Simulation summary

We ran HSE06 on BaCdSn2Se4 (space group C2/m) (on the lattice of PbCdSn2Se4) and found that its calculated band gap is 1.3 eV.

We ran HSE06 on luzonite Cu3AsS4 (+3% [100] uniaxial strain) (remark: doubtful) and found that its calculated band gap is 1.1 eV. Experimentally, unstrained Cu3AsS4 (I-42m) has a band gap of 1.2 eV.

When ordered Sr0.75Ca0.25AuP (space group C2/m) is calculated with HSE06, the calculated band gap is 0.0 eV.

We ran HSE03 on ZrNb3C4 (space group Cmmm) and found that its calculated band gap is 0.0 eV.